Computed values

We ran HSE06 on GaAl3P3Bi [R3m, rhombohedral] and found that its C13 is 38.82 GPa, its C33 is 148.1 GPa, its C44 is 39.21 GPa, its VRH Poisson's ratio is 0.256, its polycrystalline longitudinal elastic wave velocity vl is 5.699 km/s and its S-wave velocity of the polycrystalline material is 3.263 km/s.

When Bi3GaS3Te3 [Pm, monoclinic] (-1.2% biaxial strain in the (001) plane) is calculated with r2SCAN+rVV10, the maximum first-shell Te–neighbour separation r_max is 3.046 Å and the out-of-plane strain ε⊥ for the (001) orientation is 1.536 %.

We ran HSE06 on Sr2Ta2O7 (strontium pyrotantalate) [Cmc21, orthorhombic] (+3% biaxial strain in the (001) plane, other dimensions held) and found that its calculated direct gap Eg,dir is 4.266 eV. In the lab, unstrained Sr2Ta2O7 (Cmcm) shows a band gap of 4.6 eV.

When CaRu2BPb2 [P4/mmm, tetragonal] is calculated with HSE06 (remark: doubtful: it includes the strain energy of another functional's geometry), the formation energy per atom is -0.18 eV atom⁻¹.